First-principles data

Task: estimate the GFN1-xTB (tight binding) result for Nb6V (R-3) (remark: without LO-TO splitting).
Answer: maximum zone-center phonon frequency (no LO-TO splitting) 216 1/cm

Task: estimate the r2SCAN result for cubic barium zirconate (remark: without LO-TO splitting).
Answer: maximum zone-center phonon frequency (no LO-TO splitting) 495 1/cm
As measured, it has a highest zone-centre phonon of 520 cm⁻¹ (cubic perovskite, ceramic, IR spectroscopy).

Task: estimate the r2SCAN result for K3TaSe4 (I-42m) (remark: without LO-TO splitting).
Answer: maximum zone-center phonon frequency (no LO-TO splitting) 275 1/cm

Task: estimate the PET-OMat-S (machine-learned potential) result for LuZrN2 (P4/mmm) (remark: without LO-TO splitting).
Answer: maximum zone-center phonon frequency (no LO-TO splitting) 485 1/cm

Q: What does HSE06 give for NbTaGe (I4/mmm) (remark: without LO-TO splitting)?
A: The maximum zone-center phonon frequency (no LO-TO splitting) is 260 1/cm.

Task: estimate the PBEsol result for CdSeO4 (Pmn21) (remark: without LO-TO splitting).
Answer: maximum zone-center phonon frequency (no LO-TO splitting) 858 1/cm

Q: What does EAM (force field) give for WNi3 (Pm-3n) (remark: without LO-TO splitting)?
A: The maximum zone-center phonon frequency (no LO-TO splitting) is 359 1/cm.

Task: estimate the SevenNet-0 (machine-learned potential) result for Ta2Cr3 (I4/mmm) (remark: without LO-TO splitting).
Answer: maximum zone-center phonon frequency (no LO-TO splitting) 238 1/cm

Q: What does PBEsol give for Ag3TeS3F (R3m) (remark: without LO-TO splitting)?
A: The maximum zone-center phonon frequency (no LO-TO splitting) is 355 1/cm.

Q: What does EAM (force field) give for Ni3Co7 (C2/m) (remark: without LO-TO splitting)?
A: The maximum zone-center phonon frequency (no LO-TO splitting) is 317 1/cm.

Task: estimate the PBEsol result for Cd3PbTe4 (Pm-3m) (remark: without LO-TO splitting).
Answer: maximum zone-center phonon frequency (no LO-TO splitting) 121 1/cm

Q: What does SevenNet-l3i5 (machine-learned potential) give for Rb4WO5 (I4) (remark: without LO-TO splitting)?
A: The maximum zone-center phonon frequency (no LO-TO splitting) is 767 1/cm.